DFT results

Within GGA-PBE, Ga4Al2P3As3 (Cm) (uniaxially strained by +1% along [010]) is found to have a calculated smallest direct gap of 0.925 eV.
Within GGA-PBEsol, Rh2O3 (R-3c) (+3% biaxial strain in the (0001) plane) is found to have a calculated smallest direct gap of 0.508 eV. Measurements on unstrained Rh2O3 (III, Pbca) find a band gap of 1.2 eV.
K2Ag2SeTe (P4mm) (+1% biaxial strain in the (001) plane) was studied in HSE, where its calculated smallest direct gap equals 1.272 eV.
Within HSE06@PBE, cubic lanthanum aluminium oxide (uniaxially strained by +1% along [110]) is found to have a calculated smallest direct gap of 5.200 eV. When unstrained LaAlO3 (R-3c) is measured, the band gap is 5.6 eV (single crystal, optical measurement).
Within PBE0, zinc-blende CdS (F-43m) (+2% biaxial strain in the (001) plane) is found to have a calculated smallest direct gap of 2.361 eV. Experiment gives unstrained CdS (sphalerite, F-43m) a band gap of 2.4 eV.
rhombohedral double perovskite Ba2BiSbO6 (+1.6% (10-10) biaxial strain) was studied in GW (G₀W₀@PBE), where its calculated smallest direct gap equals 3.781 eV.
Within HSEsol, InAlO3 (I4/mcm) is found to have a calculated smallest direct gap of 2.100 eV.
ZrRuN2 (R-3m) was studied in LDA (VWN), where its calculated smallest direct gap equals 0.698 eV.